{"formula": "HfPtGa", "sg": "P63/mmc", "xc": "r2SCAN", "calculated electronic band gap [eV]": 0.0}
{"formula": "CF5NS2", "sg": "P-1", "case": "at 2 GPa", "xc": "rVV10", "lowest optical-branch frequency at the BZ center (negative for an imaginary mode) [1/cm]": 51.45}
{"formula": "Na₂ZnSiS₂Se₂", "sg": "Fmm2, No. 42", "case": "biaxially strained by -1.2% in the (010) plane", "xc": "SCAN0", "calculated minimum direct energy gap [eV]": 3.459}
{"formula": "Lu₂BiAsO₈", "sg": "C2, No. 5", "xc": "SevenNet-0 (machine-learned potential)", "bulk modulus B [GPa]": 135}
{"formula": "Nb₃Co", "sg": "Fm-3m, No. 225", "xc": "HSE06", "volume [Å^3/atom]": 16}
{"formula": "FeCo₃Pt₂", "sg": "P2/m, No. 10", "xc": "HSE06", "total magnetic moment per atom [μB per atom]": 1.8}
{"formula": "RhPt₂Sn", "sg": "P4/mmm, No. 123", "xc": "PBEsol", "remark": "without LO-TO splitting", "highest phonon wavenumber at q = 0 (without LO–TO splitting) [1/cm]": 203}
{"formula": "Mo6PtGa", "sg": "Pm-3", "xc": "PET-OMat-S (machine-learned potential)", "remark": "without LO-TO splitting", "highest phonon wavenumber at q = 0 (without LO–TO splitting) [1/cm]": 254}
{"formula": "YPtP₂", "sg": "I-4m2, No. 119", "xc": "SOGGA11", "E_f [eV atom⁻¹]": -1.2}
{"formula": "ZrSSe", "sg": "P2₁/m, No. 11", "xc": "optPBE-vdW", "remark": "without LO-TO splitting", "highest phonon wavenumber at q = 0 (without LO–TO splitting) [1/cm]": 303}
{"formula": "ordered BaSe₀.₂₅Te₀.₇₅", "sg": "Cmmm, No. 65", "xc": "HSE06", "calculated minimum direct energy gap [eV]": 2.285}
{"formula": "InAlB₂P₄", "sg": "Pmm2, No. 25", "xc": "AM05", "calculated minimum direct energy gap [eV]": 0.421}
{"formula": "ClBr", "sg": "P2₁/c, No. 14", "xc": "PET-OMAD-S+D3(BJ) (machine-learned potential)", "lowest optical-branch frequency at the BZ center (negative for an imaginary mode) [1/cm]": 11.79}
{"formula": "ZnO (zinc oxide)", "sg": "I4/m, No. 87", "xc": "PET-OMAD-S (machine-learned potential)", "volume [Å^3/atom]": 14, "measured": "ZnO (P63mc): volume = 11.90 Å³/atom (293 K, diffraction)"}
{"formula": "ZrSi₃CGe₃", "sg": "Pmm2, No. 25", "xc": "MACE-MPA-0 (machine-learned potential)", "E_f [eV atom⁻¹]": 0.1}
{"formula": "La2Cu2GeAl", "sg": "P-6m2", "case": "on the lattice of La2Cu2GeSn", "xc": "HSE06", "calculated electronic band gap [eV]": 0.0}
{"formula": "MgSc₂Ag", "sg": "Fm-3m, No. 225", "xc": "PET-OMat-S (machine-learned potential)", "bulk modulus B [GPa]": 61}
{"formula": "CaBeSi", "sg": "F-43m, No. 216", "xc": "PBEsol", "hole effective mass (harmonic mean over directions) [m_e]": 0.515}
{"formula": "Ti₂MoZn", "sg": "Fm-3m, No. 225", "xc": "r2SCAN", "EPC constant λ": 0.799, "electron MFP at room temperature [nm]": 2.881}
{"formula": "L21 TiCu₂Al", "xc": "optB88-vdW", "volume [Å^3/atom]": 14, "measured": "volume = 13.66 Å³/atom (diffraction)"}
{"formula": "InGa2Al2Sb5", "sg": "I-4m2", "xc": "PET-OMat-S (machine-learned potential)", "bulk modulus B [GPa]": 43}
{"formula": "TiIrCoAl", "sg": "F-43m, No. 216", "case": "pressure: 12 GPa", "xc": "MS-PBEl", "volume [Å^3/atom]": 13}
{"formula": "Ca₂GaSbO₆", "sg": "I4/m, No. 87", "xc": "PBEsol", "static dielectric constant ε0": 28}
{"formula": "Y4OS3", "sg": "Cmmm", "xc": "HISS", "calculated electronic band gap [eV]": 0.0}
{"formula": "ScHfZr₂N", "sg": "P4/mmm, No. 123", "xc": "PET-MAD-S 1.6 (machine-learned potential)", "Voigt–Reuss–Hill shear modulus [GPa]": 57.09, "VRH Young's modulus [GPa]": 145.3, "C11 [GPa]": 153.5, "C12 [GPa]": 79.16, "C13 [GPa]": 67.88, "C33 [GPa]": 233.7}
{"formula": "Co2In2Ge", "sg": "P-3m1", "xc": "HSE06", "lowest optical-branch frequency at the BZ center (negative for an imaginary mode) [1/cm]": 136.5}
{"formula": "Pd₇In", "sg": "I4/mmm, No. 139", "xc": "PBEsol", "volume [Å^3/atom]": 15}
{"formula": "HfWTi₂C₄", "sg": "R3m, No. 160", "xc": "PET-OMAD-S (machine-learned potential)", "lowest optical-branch frequency at the BZ center (negative for an imaginary mode) [1/cm]": 96.35}
{"formula": "TiSnTe₄", "sg": "P3m1, No. 156", "case": "biaxially strained by -0.75% in the (0001) plane", "xc": "r2SCAN+rVV10", "average DOS within approximately ±0.2 eV of the Fermi level [states/eV per atom]": 0.415, "strain energy per atom [meV per atom]": 0.824, "mean in-plane stress σ∥ (positive = tensile) [GPa]": -0.551}
{"formula": "Heusler MnCo₂Sb", "sg": "Fm-3m, No. 225", "xc": "PET-OMat-S (machine-learned potential)", "remark": "without LO-TO splitting", "highest phonon wavenumber at q = 0 (without LO–TO splitting) [1/cm]": 225}
{"formula": "Sc₃SbSe₂Te₄", "sg": "R3m, No. 160", "xc": "r2SCAN+D3(BJ)", "hole effective mass (harmonic mean over directions) [m_e]": 0.503}
{"formula": "HfIrGa", "sg": "F-43m, No. 216", "xc": "LDA", "E_f [eV atom⁻¹]": -0.6}